SnAu₃ in I4/mmm by r²SCAN (remark: without LO-TO splitting) => highest Γ-point phonon frequency 117 cm^-1
Na₂Hf₃Cl₈ in R3m, under biaxial strain of +4.5% in the (112̄0) plane by r²SCAN => relative change in the (112̄0) interplanar spacing -2.198 %
NaMnP₃O₉ in P6̄c2 by PBE+U => mean atomic volume 13.5 Å3/atom
Sn4Se4TeS3, sheet by GGA-PBEsol => VBM depth below vacuum 5.93 eV
rocksalt SnTe in Fm3̄m, +1.6% uniaxial deformation along [110] by LDA => mean atomic volume 31.0 Å3/atom; vs measured: unstrained SnTe (Fm-3m): volume 31.11 Å³/atom (diffraction)
hcp Re in P6₃/mmc by r²SCAN => mean atomic volume 14.7 Å3/atom; vs measured: volume 14.71 Å³/atom (diffraction)
Ti₂GeSi₃ in C222 by r²SCAN => mean atomic volume 14.4 Å3/atom
delta-AuSn in P6₃/mmc, at 1 GPa by revTPSS => mean atomic volume 22.2 Å3/atom; vs measured: AuSn (P63/mmc) at ambient pressure: volume 22.35 Å³/atom (diffraction)
BiRuO3 in R3c by GGA-PBE => B0 151 GPa
PbGe2SnTe5 in P3m1, +1% biaxial strain in the (0001) plane by rev-vdW-DF2 (remark: doubtful) => electronic DOS in a window of about ±0.2 eV centered on the Fermi energy 0.502 states/eV per atom
Ga₃AlB₂N₆ in Cm by GGA-PBE (remark: doubtful: it includes the strain energy of another functional's geometry) => formation enthalpy -0.47 eV/atom
Ca₃CdO₄ in Cmmm, -1% uniaxial deformation along [100] by HSE06@PBE => calculated smallest valence-to-conduction band gap at the same k-point 4.548 eV
thortveitite-type Y₂Si₂O₇, +0.5% uniaxial deformation along [001] by GGA-PBE => d_max from Si to its first coordination shell 1.649 Å, mean lateral strain ε_lat -0.165 %
Al5InWO12 in P1, +0.5% biaxial strain in the (001) plane by GGA-PBE => unit-cell edge length a 5.686 Å, lattice constant b 5.822 Å, lattice parameter c 6.016 Å, calculated density 5.472 g/cm^3, mean distance to the closest neighbouring atom 1.899 Å, minimum first-shell coordination distance d_min of Al 1.839 Å
ZnTe by HSE06 => calculated smallest valence-to-conduction band gap at the same k-point 2.004 eV; vs measured: band gap 2.2 eV (approximate)
Zn7S4Se3 in R3m, -1.2% biaxial strain in the (0001) plane by MACE-MPA-0 (machine-learned potential) => strain energy 2.655 meV per atom, direction-averaged in-plane stress σip (positive for tension) -1.665 GPa
Ag₂PbSnSe₄ in I4̄, +1.12% [110]/[001] shear strain by PBE+D3(BJ) (remark: doubtful) => directionally averaged hole effective mass (harmonic mean) 0.730 m0
β-Si₃N₄, at 6 GPa by HSE06@PBE => calculated bandgap 5.87 eV; vs measured: Si3N4 (amorphous) at ambient pressure: band gap 5.0 eV (approximate value)
Li2TaNbO6 in R3, +4.5% biaxial strain in the (0001) plane, other dimensions held by GGA-PBE => mean distance to the closest neighbouring atom 1.998 Å, minimum first-shell coordination distance d_min of Ta 1.931 Å, d_max from Ta to its first coordination shell 2.154 Å
paraelectric LiTaO₃, -2.25% uniaxial deformation along [11̄00] by GGA-PBE => calculated bandgap 3.38 eV; vs measured: unstrained LiTaO3 (R3c): band gap 4.7 eV
Co4Ni3Cu in Pmmm by optB86b-vdW => net magnetization 1.04 μB per atom
NaZnHF₂ in Pmmm, at 5 GPa by GGA-PBE => mean atomic volume 10.7 Å3/atom
As₃Ga₂AlN₆ in Cm by GGA-PBE => electron band mass 0.42 m0
Ti₂ZrTa₂Si₅ in R3m by GGA-PBE => formation enthalpy -0.34 eV/atom